Calculated properties

monoclinic CsK2TlCl4 (P2/m)
functional: PBEsol
reciprocal of the direction-averaged inverse hole effective mass: 1.728 mₑ
Hill-averaged shear modulus GH: 8.41 GPa
isotropic Young's modulus in the Voigt–Reuss–Hill (VRH) scheme: 21.88 GPa
ν_VRH: 0.300
speed of sound (longitudinal, polycrystalline): 2.909 km s⁻¹

orthorhombic PbLaKSeTe2 (Cmcm), on the lattice of PbLaAgSeTe2
functional: r²SCAN
lowest zone-centre optic mode frequency (negative when imaginary): -35.89 1/cm
mean high-frequency relative permittivity: 10.20
static refractive index n(0) averaged over directions: 3.194

trigonal In5AlAs6 (P3m1), -0.75% uniaxial strain along [1-100]
functional: PET-MAD-S 1.6+D3(BJ) (machine-learned potential)
remark: without LO-TO splitting
maximum zone-center phonon frequency (no LO-TO splitting): 370 1/cm

orthorhombic Al4AsSb3 (Amm2)
functional: PET-OMat-S (machine-learned potential)
lowest zone-centre optic mode frequency (negative when imaginary): 44.57 1/cm
Tr(κL)/3 at 300 K: 28.54 W m⁻¹ K⁻¹
directionally averaged lattice thermal conductivity at 300 K without isotope scattering: 29.07 W m⁻¹ K⁻¹

Mo2IrSi3 (P4/mmm)
functional: rev-vdW-DF2
ΔEf: -0.23 eV atom⁻¹

orthorhombic MgZn5S6 (Pmm2)
functional: r²SCAN
CBM effective mass: 0.21 mₑ

orthorhombic RuTeSe (Pmn2_1)
functional: PET-OMat-S (machine-learned potential)
ΔEf: -0.34 eV atom⁻¹

tetragonal LaMnCoGe2 (I-4m2)
functional: HSE06
remark: doubtful
highest phonon frequency at q = 0 for the cell used in the calculation: 425.7 1/cm
formation energy referenced to the I4/mmm phases of LaMn2Ge2 and LaCo2Ge2: -94.12 meV per atom

AgInTe2 (I-42d), at 1 GPa
functional: rMS-RPBEl
average volume per atom: 33.5 Å³/atom
observed: AgInTe2 (I-42d) at ambient pressure: volume 33.02 Å³/atom (diffraction)

tetragonal HfV2In4 (I4/mmm)
functional: rSCAN
remark: doubtful: it includes the strain energy of another functional's geometry
ΔEf: 0.08 eV atom⁻¹

thortveitite-type scandium pyrogermanate (C2/m), -3% biaxial strain in the (100) plane
functional: r²SCAN
cell length a: 6.721 Å
cell length b: 8.440 Å
lattice parameter c: 4.773 Å
D_calc: 4.341 g cm⁻³
nearest-neighbor distance averaged over all atoms: 1.796 Å
shortest Sc–neighbor distance in the first coordination shell: 2.079 Å

tetragonal Cs2GeCl4Br2 (I4/mmm)
functional: HSE06
ΔEf: -1.44 eV atom⁻¹